GGA-PBEsol predicts that FePbRuZr [F-43m] has a cell volume per atom of 16.2 Å³/atom.
HSE predicts that Ba4Sb2O [I4mm] has a cell volume per atom of 36.5 Å³/atom. When Ba4Sb2O (I4/mmm) is measured, the volume is 33.55 Å³/atom (diffraction).
r²SCAN+SOC predicts that As2BaRh [R-3m] has a cell volume per atom of 22.8 Å³/atom.
GGA-PBEsol predicts that C4Si3Ti [Amm2] has a cell volume per atom of 11.0 Å³/atom.
DFT-LDA predicts that AlInSb2 [P-4m2] (at 2 GPa) has a cell volume per atom of 30.1 Å³/atom.
MACE-MPA-0 (machine-learned potential) predicts that OSZn2 [I-42d] ((100) in-plane biaxial strain of -3.6%) has a cell volume per atom of 15.3 Å³/atom.
r²SCAN predicts that HfNiS4Zr [Cm] ((001) in-plane biaxial strain of +2%) has a cell volume per atom of 19.7 Å³/atom.
vdW-DF gives Ni2PtRu3 [P3m1] a cell volume per atom of 13.9 Å³/atom.
SevenNet-0 (machine-learned potential) predicts that TaPSe [Immm] has a cell volume per atom of 18.0 Å³/atom.
mBEEF predicts that PSb3Y4 [Cmmm] has a cell volume per atom of 28.0 Å³/atom.
r²SCAN+D3(BJ)-ATM gives Ga3LaSc2 [P4/mmm] ((001) in-plane biaxial strain of -1.6%) a cell volume per atom of 20.5 Å³/atom.
r²SCAN gives Li2MgSe4Ti [I-4] a cell volume per atom of 24.9 Å³/atom.
GGA-PBEsol gives MgPd3Sc2 [P4/mmm] (at 10 GPa) a cell volume per atom of 15.7 Å³/atom.
HSE predicts that CsAgF5 [C2/m] has a cell volume per atom of 19.0 Å³/atom.
PET-OMat-S (machine-learned potential) predicts that EuHO [R-3m] ((0001) in-plane biaxial strain of -1.5%) has a cell volume per atom of 13.8 Å³/atom.
DFT-LDA gives ClGa [Cmcm] (uniaxially strained by +1.6% along [001]) (remark: doubtful: it relaxed to a cell whose proportions differ from the given one's by over 8%) a cell volume per atom of 23.7 Å³/atom.